First-principles data

Calculations on C6H3I3 (P212121, orthorhombic) (at 4.5 GPa) with rev-vdW-DF2 yield a cell volume per atom of 15.1 Å³/atom. In experiments on C6H3I3 (P212121) at ambient pressure, the volume is 18.62 Å³/atom (161 K, diffraction).
Calculations on C4H11NO2Te (Pmn21, orthorhombic) with rVV10 yield a cell volume per atom of 9.2 Å³/atom.